* TeP2O6Cl2 in P-3: HLE16 electron band mass 2.96 m_e
* Mg-La-In compound Mg₂La₃In₄ in C2/m, No. 12, (010) face, 9.9 Å film: r2SCAN density of electronic states g(E) within roughly 0.2 eV on either side of the Fermi level 0.685 states/eV per atom
* InGaAlSb₃ (indium gallium aluminum antimonide) in Pm, No. 6: r2SCAN unit-cell edge length a 7.701 Å, b-axis lattice constant 4.446 Å, c 10.90 Å
* BiO₂ (bismuth oxide) in Pnna, No. 52, arsenic-for-bismuth substitution (As_Bi) (site 1 of 2), 1 in 16: RS-DDH computed width of the largest electronic gap close to EF 2.159 eV, computed energy gap between occupied and unoccupied states 2.159 eV [measured: undoped BiO2 (C2/c): optical gap = 2.0 eV (at an unstated temperature)]
* Mg-La-Ru compound MgLaRu in P31m, No. 157, neutral hydrogen interstitial (Hᵢ), 27-atom cell: HSE06 density of electronic states g(E) within roughly 0.4 eV on either side of the Fermi level 0.400 states/eV per atom
* rock-salt InP, silver-for-indium substitution (Ag_In), 12.5% Ag: SOGGA density of electronic states g(E) within roughly 0.4 eV on either side of the Fermi level 0.477 states/eV per atom
* η-carbide-type Ti₃Cu₃O, antimony-for-copper substitution (Sb_Cu) (6-fold site), 1 in 12: SG4 density of electronic states g(E) within roughly 0.4 eV on either side of the Fermi level 0.883 states/eV per atom
* Bi₂STeI₂, two-dimensional crystal: vdW-DF-cx (remark: doubtful) ionisation energy 6.2 eV
* L12 FePt3 in Pm-3m, Pb substituting for Pt, 1 in 24: r2SCAN+rVV10 (remark: not the ground state; doubtful: it includes the strain energy of another functional's geometry) energy of substitution 1.3 eV
* RhPt5Pd4 in P4/mmm, (110) surface, 3.9 Å film: r2SCAN density of electronic states g(E) within roughly 0.2 eV on either side of the Fermi level 1.581 states/eV per atom
* La₉In₃N₂ (lanthanum indium nitride) in P-3m1, No. 164, neutral lanthanum self-interstitial (Laᵢ), 28-atom cell, from the pure elements: r2SCAN+SOC (remark: doubtful: it includes the strain energy of another functional's geometry) E_f 2.6 eV
* W-Mo compound W₄Mo₃ in C2/m, No. 12, (001) face, 10.4 Å film: PBEsol density of electronic states g(E) within roughly 0.2 eV on either side of the Fermi level 0.856 states/eV per atom
* Sr-Pt-Ga compound SrPt₃Ga₄ in P4/mmm, No. 123, nickel-for-platinum substitution (Ni_Pt) (5-fold site), 16.7% Ni: r2SCAN+SOC density of electronic states g(E) within roughly 0.4 eV on either side of the Fermi level 0.445 states/eV per atom
* Na₂ZnSn₂S₆ (sodium zinc tin sulfide) in Fdd2, No. 43, antimony-for-tin substitution (Sb_Sn), 1 in 8: LDA (remark: doubtful: it includes the strain energy of another functional's geometry) energy of substitution 1.3 eV
* CdZnSSe in Pm, No. 6, (010) face, 18.1 Å film: r2SCAN mean NN distance 2.405 Å, slab thickness between the outermost nuclei 16.53 Å, shortest nearest-neighbor distance 2.254 Å
* YNi₂Sb₂ (yttrium nickel antimonide), thin (100)-oriented layer, about 9 Å thick (on the ordered crystal's own axes): PBEsol density of electronic states g(E) within roughly 0.2 eV on either side of the Fermi level 0.569 states/eV per atom